Calculated properties

formula; space group; system; expt.; method; remark; static relative permittivity
TlNbO₄; P2/c; -; -; PBEsol; -; 26.7
CdTiTeO₆; P312; in the MgTiTeO₆ lattice; -; PBEsol; -; 17.0
Y₆MoO₁₂; R3̄; +3% [112̄0] uniaxial strain, lateral dimensions fixed; -; r2SCAN; -; 39.7
SrIn₂Se₄; I422; -; -; r²SCAN+D3(BJ); -; 12.0
ordered Cs₀.₅K₀.₅Br; Fm3̄m; in the RbKBr₂ lattice; -; r2SCAN; -; 7.0
ZnAlBO₄; I4̄; under 8 GPa; -; PBEsol; -; 6.8
CsZnAs; C2/m; -; -; r²SCAN+D3(BJ); -; 10.4
TiAuIn; F-43m; -; -; PBEsol; doubtful; 31.1
BaBO₃; P1; under 1.5 GPa; -; PBEsol; -; 8.5
Cs₃RbAu₂As₂; Pm; -; -; PBEsol; doubtful; 13.7
RbCdSbBr₃Cl₃; P1; under uniaxial strain of -0.8% in the [100] direction; -; r2SCAN; -; 12.0
Lu₆WO₁₂; R3̄; -; -; PBEsol; -; 24.3
Li₂O; P4₂/mnm; (110) in-plane biaxial strain of -3.6%; Li2O (Fm-3m): static permittivity 8.06 (by infrared reflectivity, on a single crystal); PBEsol; -; 7.3
La2NbAsO8; I-4m2; -1% biaxial strain in the (100) plane; -; r2SCAN; -; 10.8
Mg₂CdZnTe₄; Pmm2; -; -; PBEsol; -; 9.7
K₃BO₃; P6₃/m; -; -; r2SCAN; -; 3.9